DFT results

1. TaPbSe2 in P-6m2: DFT-PBEsol ab-plane ρ × λ 13.84 10⁻¹⁶ Ω m², ρ0λ along c 54.20 10⁻¹⁶ Ω m²
2. trigonal ScLuO3 in P3m1: SevenNet-l3i5+D3(BJ) (machine-learned potential) (remark: doubtful: the cell is unstable against strain in DFT) modulus of rigidity (Hill average) 41.97 GPa, E_VRH 116.1 GPa, stiffness matrix element C11 277.9 GPa, stiffness matrix element C12 169.5 GPa, stiffness matrix element C13 116.6 GPa, stiffness matrix element C33 185.9 GPa
3. Y3In2GaN6 in P4mm: PET-OMAD-S (machine-learned potential) enthalpy of formation -0.86 eV atom⁻¹
4. WC-type niobium mononitride, (11-20) plane strained biaxially by +1.5%, remaining dimensions unchanged: DFT-PBE density of electronic states g(E) within roughly 0.2 eV on either side of the Fermi level 0.103 states/eV per atom, strain energy per atom 11.41 meV per atom, ⟨σ∥⟩ (tension positive) 11.13 GPa
5. PtPdNi2Si4 in Pm, +2% biaxial strain in the (100) plane: DFT-PBE density of electronic states g(E) within roughly 0.2 eV on either side of the Fermi level 0.300 states/eV per atom, strain energy per atom 9.132 meV per atom, ⟨σ∥⟩ (tension positive) 5.149 GPa
6. trigonal ordered W0.5Mo0.5N in P3m1, +1% equibiaxial strain in (10-10): DFT (r2SCAN) density of electronic states g(E) within roughly 0.2 eV on either side of the Fermi level 0.659 states/eV per atom
7. Li3V3TiO8 in P21/c: PBE+U atomic volume 10.2 Å³ per atom
8. orthorhombic ordered AlP0.6As0.4 in Imm2: GFN1-xTB (tight binding) lowest zone-centre optic mode frequency (negative when imaginary) 61.75 cm^-1
9. tetragonal Cr2ZrCN2 in I4mm: PET-OMat-S (machine-learned potential) atomic volume 10.3 Å³ per atom
10. tetragonal ordered NaCaAs0.5Sb0.5 in P4mm: PET-OMat-S (machine-learned potential) enthalpy of formation -0.71 eV atom⁻¹
11. cubic Si7C in P-43m, -1.5% equibiaxial strain in (001): DFT-PBEsol density of electronic states g(E) within roughly 0.2 eV on either side of the Fermi level 0.073 states/eV per atom, strain energy per atom 4.906 meV per atom, ⟨σ∥⟩ (tension positive) -3.052 GPa
12. Sc2YN3 in Immm: DFT-PBE atomic volume 12.6 Å³ per atom
13. monoclinic KCoGe3O8 in C2: PBE+U atomic volume 16.8 Å³ per atom
14. tetragonal ordered Sc0.75Al0.25N in P4/mmm: DFT (r2SCAN) lowest zone-centre optic mode frequency (negative when imaginary) -87.27 cm^-1
15. orthorhombic Ti3VSi2Ge2 in Pmmm, -0.8% equibiaxial strain in (001): DFT-PBE strain energy per atom 0.847 meV per atom, ⟨σ∥⟩ (tension positive) -1.093 GPa
16. tetragonal Ba2TiSnO6 in P4/mmm, under uniaxial strain of -1.2% in the [001] direction: DFT (r2SCAN) (remark: doubtful) mh* (harmonic average over directions) 1.218 m₀
17. trigonal CuBiTe2 in P3m1: DFT-PBE enthalpy of formation -0.01 eV atom⁻¹; vs expt.: CuBiTe2 (phase not stated): formation enthalpy -61.3 kJ/mol (298 K, EMF)
18. WZrS4, sheet, εyy = +1%, other strain components zero, y in-plane and ⊥ shortest lattice vector: GFN1-xTB (tight binding) calculated direct gap Eg,dir 0.349 eV
19. MnZn2Te3 in Cm, -1.6% uniaxial strain along [100]: PET-OMat-S (machine-learned potential) atomic volume 30.0 Å³ per atom
20. hexagonal MoMnPb4 in P6_222: DFT-PBE calculated k-mesh bandgap (can be wider than the actual bandgap, values under 0.1 eV given as 0) 0.00 eV
21. Re3B in Cmcm, at 20 GPa: DFT-PBEsol density of electronic states g(E) within roughly 0.2 eV on either side of the Fermi level 0.521 states/eV per atom
22. orthorhombic Al4P3Bi in Amm2: WC (remark: doubtful: it includes the strain energy of another functional's geometry) enthalpy of formation -0.33 eV atom⁻¹
23. PbFCl in P63/mmc, -0.5% uniaxial strain along [0001]: DFT-PBEsol atomic volume 20.3 Å³ per atom; vs expt.: unstrained PbFCl (P4/nmm): volume 20.40 Å³/atom (diffraction)
24. hcp metallic lead: DFT-PBEsol density of electronic states g(E) within roughly 0.2 eV on either side of the Fermi level 0.521 states/eV per atom
25. rhombohedral Ni3In2PBr in R3m: PET-OMat-S (machine-learned potential) (remark: without LO-TO splitting) highest-frequency Γ mode without LO–TO splitting 412 cm^-1
26. cubic calcium titanium oxide in Pm-3m, 2.5 GPa: PET-OMat-S (machine-learned potential) atomic volume 11.6 Å³ per atom; vs expt.: CaTiO3 (Pnma) at ambient pressure: volume 11.18 Å³/atom (diffraction)
27. trigonal NaCoVF6 in P321: PBE+U atomic volume 12.4 Å³ per atom
28. tetragonal AgBiCr2O8 in I-4, applied [100]–[001] shear of +1.8%: PET-MAD-S 1.6 (machine-learned potential) strain energy per atom -0.078 meV per atom, stress in shear 0.329 GPa
29. hexagonal MgSc2SiO6 in P-6m2: DFT-PBE mh* (harmonic average over directions) 1.809 m₀, modulus of rigidity (Hill average) 47.88 GPa, E_VRH 130.4 GPa, stiffness matrix element C11 217.8 GPa, stiffness matrix element C12 179.0 GPa
30. orthorhombic ordered Si0.5Ge0.5 in Imm2: GFN1-xTB (tight binding) (remark: doubtful: the gap is so narrow that the bands may be inverted) mh* (harmonic average over directions) 0.184 m₀
31. tetragonal InGa2N3 in I-4m2, under uniaxial strain of -1% in the [001] direction: DFT-PBE calculated energy band gap 0.55 eV
32. trigonal selenium in P3_121: r2SCAN+D3(BJ) (remark: doubtful: it relaxed to a cell whose proportions differ from the given one's by over 8%) calculated direct gap Eg,dir 1.323 eV; vs expt.: smallest direct gap 1.95 eV (at an unstated temperature)